{"formula": "NbSTe", "sg": "F-43m", "xc": "r2SCAN", "volume [Å³ per atom]": 25.1}
{"formula": "AgNi", "sg": "R-3m", "xc": "LDA", "volume [Å³ per atom]": 13.1}
{"formula": "Co3Cu2", "sg": "Immm", "case": "-0.8% uniaxial strain along [100]", "xc": "MACE-MPA-0 (machine-learned potential)", "volume [Å³ per atom]": 11.3}
{"formula": "Janus SSeSn", "xc": "r2SCAN+D3(BJ)", "volume [Å³ per atom]": 24.6}
{"formula": "MoS6Se2W3", "sg": "Cm", "case": "under uniaxial strain of +1.6% in the [001] direction", "xc": "PET-OMAD-S+D3(BJ) (machine-learned potential)", "volume [Å³ per atom]": 17.2}
{"formula": "Co3Fe2Ni3", "sg": "P4mm", "case": "(001) in-plane biaxial strain of +3%", "xc": "PBEsol", "volume [Å³ per atom]": 10.8}
{"formula": "Co3Fe4Ni", "sg": "Im-3m", "xc": "r2SCAN+rVV10", "volume [Å³ per atom]": 11.3}
{"formula": "Ta4Nb3C7", "sg": "R-3m", "case": "-3% biaxial strain in the (0001) plane", "xc": "PET-MAD-S 1.6 (machine-learned potential)", "volume [Å³ per atom]": 10.8}
{"formula": "CdHgSe3Zn", "sg": "Imm2", "case": "under uniaxial strain of -1.5% in the [100] direction", "xc": "MACE-MPA-0 (machine-learned potential)", "volume [Å³ per atom]": 28.0}
{"formula": "Cd5S4Se", "sg": "Imm2", "xc": "Stillinger-Weber (force field)", "volume [Å³ per atom]": 25.4}
{"formula": "ZrCl4 (zirconium tetrachloride)", "sg": "C2/c", "xc": "optB88-vdW", "volume [Å³ per atom]": 26.8, "lab value": "ZrCl4 (P2/c): volume = 27.82 Å³/atom (diffraction)"}
{"formula": "AgCu2F4", "sg": "Cmmm", "xc": "PBEsol", "remark": "doubtful: it relaxed to a cell whose proportions differ from the given one's by over 8%", "volume [Å³ per atom]": 12.5}
{"formula": "TaZr", "sg": "Cmmm", "xc": "PET-OMAD-S (machine-learned potential)", "volume [Å³ per atom]": 19.3}
{"formula": "NbTiCN", "sg": "Cm", "xc": "PBEsol", "volume [Å³ per atom]": 10.2}
{"formula": "CdCuF2H2", "sg": "Cmmm", "xc": "rev-vdW-DF2", "volume [Å³ per atom]": 11.1}
{"formula": "Cd5PbS2Se4", "sg": "Cm", "case": "under uniaxial strain of -1.5% in the [010] direction", "xc": "MACE-MPA-0 (machine-learned potential)", "volume [Å³ per atom]": 30.2}
{"formula": "Fe2N", "sg": "P-31m", "xc": "SevenNet-0 (machine-learned potential)", "volume [Å³ per atom]": 9.4, "lab value": "volume = 9.75 Å³/atom (diffraction)"}
{"formula": "AlGa2In3Sb6", "sg": "P3m1", "xc": "PBEsol", "volume [Å³ per atom]": 31.7}
{"formula": "As8Ge3Sn3", "sg": "R-3m", "xc": "r2SCAN+D3(BJ)-ATM", "volume [Å³ per atom]": 24.2}
{"formula": "I2Ni2OS", "sg": "Pmm2", "xc": "rev-vdW-DF2", "volume [Å³ per atom]": 21.0}
{"formula": "hexagonal BaSe3V", "xc": "MACE-MPA-0 (machine-learned potential)", "volume [Å³ per atom]": 24.9, "lab value": "volume = 24.87 Å³/atom (diffraction)"}
{"formula": "ZrO2 (zirconia)", "sg": "P4_2/nmc", "xc": "r2SCAN+SOC", "volume [Å³ per atom]": 11.3, "lab value": "volume = 11.13 Å³/atom (diffraction)"}
{"formula": "CdSSeZn", "sg": "Pmm2", "xc": "SevenNet-l3i5 (machine-learned potential)", "volume [Å³ per atom]": 24.8}
{"formula": "Hf2KLuSe6", "sg": "Amm2", "xc": "PBE", "volume [Å³ per atom]": 28.9}